Within PBE, B27 TiSi (uniaxial strain ε = -3.6% along [010]) is found to have a length of lattice vector a of 6.649 Å, a b-axis length of 3.516 Å, a c lattice constant of 5.034 Å, a density of 4.287 g/cm³, a nearest-neighbor distance averaged over all atoms of 2.466 Å and a shortest bond length from Si to its first coordination sphere of 2.374 Å. When TiSi (Pnma) is measured, a = 6.55, b = 3.64, c = 4.99 Å (published cell of synthetic TiSi, on the paper's own axes). When unstrained TiSi (orthorhombic, Pnma) is measured, the density is 4.32 g/cm³ (theoretical density). A 2D form of La2O2Bi2Se3S was studied in PBE, where its length of lattice vector a equals 4.120 Å, its nearest-neighbor distance averaged over all atoms equals 2.585 Å and its height difference Δz between the highest and lowest atoms equals 11.79 Å. AlB2Sb3 (Cmc2_1) (under an applied pressure of 16 GPa) was studied in r2SCAN, where its length of lattice vector a equals 3.642 Å, its b-axis length equals 20.20 Å, its c lattice constant equals 6.048 Å, its density equals 6.180 g/cm³, its nearest-neighbor distance averaged over all atoms equals 2.245 Å and its average distance from the Sb site to its first coordination shell equals 2.208 Å. Within PBEsol, Si3Ge3N8 (Pm) (-0.75% biaxial strain in the (001) plane) is found to have a length of lattice vector a of 7.757 Å, a b-axis length of 2.972 Å, a c lattice constant of 7.864 Å, a density of 4.353 g/cm³, a nearest-neighbor distance averaged over all atoms of 1.758 Å and a shortest bond length from N to its first coordination sphere of 1.720 Å. NdPd2Si2 (I4/mmm) (+2.4% biaxial strain parallel to (001)) was studied in PBEsol, where its length of lattice vector a equals 4.236 Å, its c lattice constant equals 9.755 Å, its density equals 7.839 g/cm³, its nearest-neighbor distance averaged over all atoms equals 2.574 Å, its shortest bond length from Nd to its first coordination sphere equals 3.220 Å and its largest Nd–ligand distance in the first coordination shell equals 3.230 Å. In experiments on unstrained NdPd2Si2 (I4/mmm), a = 4.203, c = 9.891 Å (powder, diffraction). CaMnO3 (Pm-3m) (at 2.5 GPa) was studied in PBEsol, where its length of lattice vector a equals 3.693 Å, its density equals 4.715 g/cm³ and its nearest-neighbor distance averaged over all atoms equals 1.999 Å. InAl3C3 (P-6m2) (uniaxial strain ε = +1.5% along [1-100]) was studied in PBEsol, where its length of lattice vector a equals 3.435 Å, its c lattice constant equals 9.420 Å, its density equals 4.048 g/cm³, its nearest-neighbor distance averaged over all atoms equals 2.022 Å, its shortest bond length from Al to its first coordination sphere equals 1.970 Å and its largest Al–ligand distance in the first coordination shell equals 2.127 Å. Within PBE, Mn2PCl (Cm) is found to have a length of lattice vector a of 6.818 Å, a b-axis length of 3.506 Å, a c lattice constant of 6.303 Å, a density of 3.900 g/cm³, a nearest-neighbor distance averaged over all atoms of 2.359 Å and a conventional-cell β of 94.88 degrees.